Simulation summary

| Compound | Space group | System | Method | Remark | Volume [Å³/atom] | expt. |
|---|---|---|---|---|---|---|
| RbZn4As3 | P4/mmm | - | TPSS | - | 22.0 | volume = 22.52 Å³/atom (200 K, diffraction) |
| Pb2HfSnO6 | I4/m | +1.6% (100) biaxial strain | DFT (PBEsol) | - | 13.8 | - |
| Ge3Si | Pmn21 | - | DFT (PBEsol) | - | 22.1 | - |
| Cu3Au-type Ag3Au | - | - | DFT (PBE) | - | 17.8 | - |
| CuGa2GeN4 | P-6m2 | - | DFT (PBEsol) | - | 10.9 | - |
| SnGeS2 | Pmn21 | - | rev-vdW-DF2 | - | 22.7 | - |
| Mo3ReS8 | P-6m2 | - | GFN1-xTB (tight binding) | doubtful: it relaxed to a cell whose proportions differ from the given one's by over 8% | 17.8 | - |
| AlBN2 | R3m | +1% (0001) biaxial strain | DFT (PBEsol) | - | 8.3 | - |
| Rh2O3 | R-3c | +1% biaxial strain in the (0001) plane | DFT (PBEsol) | - | 10.5 | - |
| CdZnS2 | Pm | +1.5% (001) biaxial strain | Stillinger-Weber (force field) | - | 22.7 | - |
| Si2N2O | Imm2 | - | SevenNet-l3i5 (machine-learned potential) | - | 12.3 | Si2N2O (Cmc21): volume = 11.70 Å³/atom (diffraction) |
| layered perovskite Sr2RuO4 | - | - | DFT (PBEsol) | - | 13.3 | volume = 13.56 Å³/atom (diffraction) |
| Nb3Te4 | P63/m | - | r2SCAN meta-GGA | - | 26.5 | volume = 25.69 Å³/atom (diffraction) |
| PbZrO3 | Amm2 | at 1.5 GPa | DFT-LDA | - | 14.0 | PbZrO3 (Amm2) at ambient pressure: volume = 14.36 Å³/atom (diffraction) |
| Pb2Au3Sb3O8 | R32 | - | SevenNet-0 (machine-learned potential) | - | 16.3 | - |
| rock-salt SrS | Fm-3m | +2.4% biaxial strain in the (110) plane | DFT (PBEsol) | - | 27.6 | unstrained SrS (Fm-3m): volume = 27.26 Å³/atom (diffraction) |
| HfW2ZrN2 | P4mm | - | DFT-LDA | - | 13.0 | - |
| Rb4GaVF12 | P-3m1 | uniaxially strained by -1.5% along [0001] | PET-MAD-S 1.6 (machine-learned potential) | - | 16.3 | - |
| B1 CdO | - | - | DFT (PBE) | - | 13.6 | volume = 12.94 Å³/atom (diffraction) |
| MnP-type NiSi | - | -2% (010) biaxial strain | MACE-MPA-0 (machine-learned potential) | - | 12.0 | unstrained NiSi (Pnma): volume = 12.10 Å³/atom (diffraction) |
| Mg2MnVF10 | P21/c | - | PBE+U | - | 13.0 | - |
| GaSn3 | Fm-3m | - | DFT (PBE) | - | 26.2 | - |
| WZ GaAs | - | - | rev-vdW-DF2 | - | 23.0 | GaAs (F-43m): volume = 22.59 Å³/atom (diffraction) |
| CdTeMoO6 | P-421m | -3% (001) biaxial strain | rev-vdW-DF2 | - | 13.6 | unstrained CdTeMoO6 (P-421m): volume = 14.07 Å³/atom (293 K, diffraction) |
| AlBP2 | P3m1 | - | DFT (PBEsol) | - | 15.8 | - |
| Co2Ni2GeSi3 | Pm | -1.5% biaxial strain in the (001) plane | DFT (PBE) | - | 12.2 | - |
| NbSi3C4 | P3m1 | - | DFT (PBEsol) | - | 11.3 | - |
| WMnO4 | Cmmm | - | DFT (PBE) | - | 11.3 | WMnO4 (P2/c): volume = 11.53 Å³/atom (diffraction) |
| GaAl4P5 | Imm2 | - | DFT-LDA | - | 20.1 | - |
| Y3Sc2N5 | R-3m | - | DFT (PBEsol) | - | 13.1 | - |
| Ga2AlSb3 | Imm2 | uniaxially strained by -3% along [100] | PET-OMat-S (machine-learned potential) | - | 29.6 | - |
| Mo4S3Se2Te3 | Pm | +1% biaxial strain in the (001) plane | PBE+D3(BJ) | - | 20.8 | - |